DFT results

| Crystal | Symmetry | Case | Functional | Remark | Result | experiment |
|---|---|---|---|---|---|---|
| TiCrC2 | R-3m | neutral Ti vacancy, 28-atom cell, from the pure elements | PBE | doubtful: it includes the strain energy of another functional's geometry | E_form 5.16 eV | - |
| wurtzite ZnO | - | Cl atom occupying an O lattice site (Cl_O), 1 out of 18 | PBEsol | - | lattice constant a 3.265 Å; cell length c 5.296 Å; average distance from the dopant site to its 4 nearest neighbors 2.389 Å; volume change per atom 3.764 % | - |
| smithsonite (ZnCO3) | R-3c | - | PBEsol+D3(BJ) | - | volume 9.2 Å^3/atom | volume = 9.39 Å³/atom (diffraction) |
| SnGeO4(100) slab | Pmn21 | 9.2 Å thick layer | PBE | - | ionization energy 6.47 eV | - |
| CsBaI3(010) slab | Pnma | 10.5 Å thick layer | r2SCAN | - | CBM depth below vacuum 1.87 eV | - |
| PbSn3O4 | P4mm | sheet, 1 layer | LDA | doubtful | CBM depth below vacuum 1.97 eV | - |
| BiSbSe2Te | R3m | Br substituting for Te, 1 in 7 | PBE+D3(BJ) | - | substitution energy -0.11 eV | - |
| half-Heusler MgCuSn(110) slab | - | 8.7 Å thick layer | LDA | doubtful | density of states within about 0.2 eV of the Fermi energy 0.538 states/eV per atom | - |